Calculated properties

crystal & symmetry & case & method & remark & highest phonon wavenumber at q = 0 (without LO–TO splitting) [cm-1] & expt. \\
\hline
monoclinic Li$_2$Sc$_2$STe$_3$ & C2, No. 5 & with the lattice vectors of Li$_2$In$_2$STe$_3$ & GGA-PBEsol & without LO-TO splitting & 333 & - \\
Ir2Co5NiGe4 & Fmm2 & - & r²SCAN & doubtful; without LO-TO splitting & 334 & - \\
GeBiF5 & C2/c & - & SevenNet-0 (machine-learned potential) & without LO-TO splitting & 506 & - \\
CaHgI2 & R-3m & - & GGA-PBEsol & without LO-TO splitting & 214 & - \\
LaNaOSe & P4/nmm & - & SevenNet-l3i5 (machine-learned potential) & without LO-TO splitting & 463 & - \\
tetragonal La$_2$Mn$_2$O$_3$Te$_2$ & I4/mmm, No. 139 & with the lattice vectors of La$_2$Mn$_2$O$_3$Se$_2$ & GGA-PBEsol & without LO-TO splitting & 438 & - \\
hexagonal CsNaS & P-6m2, No. 187 & - & vdW-DF-cx & without LO-TO splitting & 252 & - \\
Lu2BiAsO8 & C2 & +2.4% biaxial strain in the (001) plane & r²SCAN & doubtful: the cells may differ in a second way, such as a distortion that only some of them made, so their differences needn't come from the stated change; without LO-TO splitting & 787 & - \\
tetragonal SnCd$_4$Se$_5$ & I-4, No. 82 & - & PET-OMAD-S (machine-learned potential) & without LO-TO splitting & 184 & - \\
orthorhombic Ga$_3$AsS$_2$ & Immm, No. 71 & - & r²SCAN & without LO-TO splitting & 239 & - \\
tetragonal LiAgB$_2$Te$_4$ & I-4, No. 82 & - & MACE-MPA-0 (machine-learned potential) & doubtful: it relaxed to a cell whose proportions differ from the given one's by over 8%; without LO-TO splitting & 422 & - \\
tetragonal Ba$_2$Ca$_2$As$_2$O & I4/mmm, No. 139 & - & GGA-PBEsol & without LO-TO splitting & 325 & - \\
AgNbMoAl & P4mm & - & GGA-PBEsol & without LO-TO splitting & 274 & - \\
Pt2SiGe2 & Cm & - & PET-OMat-S (machine-learned potential) & without LO-TO splitting & 369 & - \\
tetragonal CuAgZnGeS$_4$ & I-4, No. 82 & [110], [001] shear strain component = +3.38% & GGA-PBEsol & without LO-TO splitting & 363 & - \\
hexagonal Ta$_3$In$_3$Al$_2$ & P-62m, No. 189 & - & GGA-PBEsol & without LO-TO splitting & 331 & - \\
BaSrNF & R3m & - & PET-MAD-S 1.6 (machine-learned potential) & without LO-TO splitting & 437 & - \\
wurtzite SiGe & P63mc & - & GGA-PBEsol & without LO-TO splitting & 404 & Si0.5Ge0.5 (diamond-type random alloy, Fd-3m): highest zone-centre phonon = 490 cm⁻¹ (film, 300 K, Raman scattering) \\
tetragonal YCoZnAl$_2$ & I4mm, No. 107 & - & HSE12s & without LO-TO splitting & 346 & - \\
cubic TaIrSi & F-43m, No. 216 & biaxially strained by -0.75% in the (001) plane & GGA-PBEsol & without LO-TO splitting & 296 & - \\
monoclinic GeSi$_3$ & Cm, No. 8 & - & r²SCAN & without LO-TO splitting & 501 & Si0.75Ge0.25 (diamond-type random alloy, Fd-3m): highest zone-centre phonon = 502 cm⁻¹ (film, 300 K, Raman scattering) \\
rhombohedral Ge$_2$Si$_2$C & R3m, No. 160 & - & GGA-PBEsol & without LO-TO splitting & 755 & - \\
hexagonal SrHOBr & P6$_3$mc, No. 186 & with the lattice vectors of SrHOCl & r²SCAN+D3(BJ) & without LO-TO splitting & 3771 & - \\
trigonal CdHg$_3$Zn$_2$Te$_6$ & P3m1, No. 156 & - & Stillinger-Weber (force field) & without LO-TO splitting & 264 & - \\